Calculated properties

DFT (PBEsol) gives hexagonal PtTiGe [P-6m2] a bulk resistivity at room temperature of 35.6 micro-ohm cm. Experimentally, PtTiGe (Pnma) has a resistivity of 1085 μΩ cm (polycrystal, 300 K, four-probe).
DFT (PBEsol) predicts that CNAS (Ca3Al3Si2NbO14) has a bulk modulus B_0 of 109 GPa.